{"compound": "LaPdMnGe2", "space_group": "I-4m2", "system": "+2% biaxial strain in the (110) plane", "method": "WC", "magnetic moment [μB/atom]": 0.77}
{"compound": "VSe", "space_group": "P63/mmc", "system": "+2% uniaxial strain along [0001], other dimensions held", "method": "r2SCAN-L", "remark": "not the ground state", "magnetic moment [μB/atom]": 1.46}
{"compound": "Ni₅Ag", "space_group": "#123", "method": "BLYP", "magnetic moment [μB/atom]": 0.48}
{"compound": "L12 FePd₃", "space_group": "#221", "method": "WC", "magnetic moment [μB/atom]": 1.08, "expt.": "saturation moment per atom 1.09 μB (Cu3Au type, 0 K, ordered state)"}
{"compound": "K₂YCoO₄", "space_group": "#6", "method": "DFT (PBEsol)", "magnetic moment [μB/atom]": 0.00}
{"compound": "CrCo₃", "space_group": "#221", "system": "fixed CrPd₃ cell", "method": "WC", "magnetic moment [μB/atom]": 1.08}
{"compound": "BaCoO₂", "space_group": "#63", "method": "DFT (PBEsol)", "magnetic moment [μB/atom]": 0.25}
{"compound": "CoNiCuIn", "space_group": "#47", "method": "WC", "magnetic moment [μB/atom]": 0.28}
{"compound": "CaMnCr₄Se₈", "space_group": "#216", "system": "uniaxial strain ∥ [111]: +0.5%", "method": "HSE06 hybrid DFT", "magnetic moment [μB/atom]": 1.21}
{"compound": "RbCrTeS", "space_group": "Cm", "method": "SCAN", "magnetic moment [μB/atom]": 0.75}
{"compound": "TiAu₃In₂", "space_group": "#123", "method": "TM", "magnetic moment [μB/atom]": 0.15}
{"compound": "L12 VPd₃", "system": "[111] axis strained by +2.25%, remaining dimensions unchanged", "method": "HSE06 hybrid DFT", "remark": "not the ground state", "magnetic moment [μB/atom]": 0.56}
{"compound": "Lu₂Mn₃NiGa₄", "space_group": "#21", "method": "v2-sregTM", "remark": "not the ground state", "magnetic moment [μB/atom]": 0.77}
{"compound": "Pd₄Ni", "space_group": "#12", "method": "WC", "remark": "doubtful", "magnetic moment [μB/atom]": 0.36}
{"compound": "Ta₂FeZn₃", "space_group": "#166", "method": "DFT-LDA", "remark": "not the ground state", "magnetic moment [μB/atom]": 0.00}
{"compound": "MgMnPt₂", "space_group": "#47", "system": "at p = 4.5 GPa", "method": "DFT (PBEsol)", "magnetic moment [μB/atom]": 0.00}
{"compound": "CoNi3", "space_group": "R-3m", "system": "+2.4% biaxial strain in the (0001) plane", "method": "r2SCAN meta-GGA", "magnetic moment [μB/atom]": 1.01, "expt.": "unstrained Co0.25Ni0.75 (alloy, fcc, Fm-3m): saturation moment per atom 0.876 μB (298 K)"}
{"compound": "Mn₂CoSn", "space_group": "#216", "system": "under biaxial strain of -2% in the (111) plane", "method": "r2SCAN meta-GGA", "remark": "doubtful: a reported test of magnetic order or of stability may not show what is said of it", "magnetic moment [μB/atom]": 2.24, "expt.": "unstrained Mn2CoSn (F-43m): saturation moment per atom 0.745 μB (polycrystal, 5 K, SQUID)"}
{"compound": "L12 MnNi3", "space_group": "Pm-3m", "system": "-1% uniaxial strain along [001]", "method": "r2SCAN+rVV10", "magnetic moment [μB/atom]": 1.38, "expt.": "unstrained MnNi3 (Cu3Au(L1_2) type, ordered, Pm-3m): saturation moment per atom 1.1 μB (extrapolated to 0 K, highest reported value)"}
{"compound": "MnIr₂", "space_group": "#65", "system": "uniaxial strain ∥ [010]: +3.6%", "method": "HSE06 hybrid DFT", "magnetic moment [μB/atom]": 1.13}
{"compound": "LuCu₂O₄", "space_group": "#88", "method": "DFT (PBEsol)", "magnetic moment [μB/atom]": 0.12}
{"compound": "Ir₂Ni", "space_group": "#164", "method": "rMS-RPBEl", "magnetic moment [μB/atom]": 0.12}
{"compound": "Zr₂VCrGe₂", "space_group": "#71", "method": "TASK", "magnetic moment [μB/atom]": 0.89}
{"compound": "HfZrMn4", "space_group": "F-43m", "system": "+1% uniaxial strain along [110], other dimensions held", "method": "DFT (PBEsol)", "magnetic moment [μB/atom]": 0.46}
{"compound": "CoPdNi₄", "space_group": "#216", "method": "mBEEF", "remark": "doubtful", "magnetic moment [μB/atom]": 0.84}
{"compound": "MoNi", "space_group": "P4/mmm", "system": "on the lattice of MoIr", "method": "DFT (PBEsol)", "remark": "doubtful", "magnetic moment [μB/atom]": 0.00}
{"compound": "Co₄Ni", "space_group": "#71", "method": "r2SCAN meta-GGA", "magnetic moment [μB/atom]": 1.62}
{"compound": "Mn₃Ge", "space_group": "#194", "method": "HSE06 hybrid DFT", "magnetic moment [μB/atom]": 3.15, "expt.": "Mn3Ge (D0_22, I4/mmm): saturation moment per atom 0.23 μB (298 K, composition Mn3.4Ge)"}
{"compound": "MnFeSe₂", "space_group": "#115", "system": "fixed MnFeS₂ cell", "method": "rVV10", "remark": "doubtful", "magnetic moment [μB/atom]": 0.25}
{"compound": "Ca₂CoO₃", "space_group": "#164", "method": "TASK", "magnetic moment [μB/atom]": 0.50}
{"compound": "NbWMoFe", "space_group": "Imm2", "method": "DFT (PBEsol)", "magnetic moment [μB/atom]": 0.25}
{"compound": "GdCuMnGe₂", "space_group": "#119", "system": "under biaxial strain of -3.6% in the (100) plane", "method": "HISS", "magnetic moment [μB/atom]": 2.25}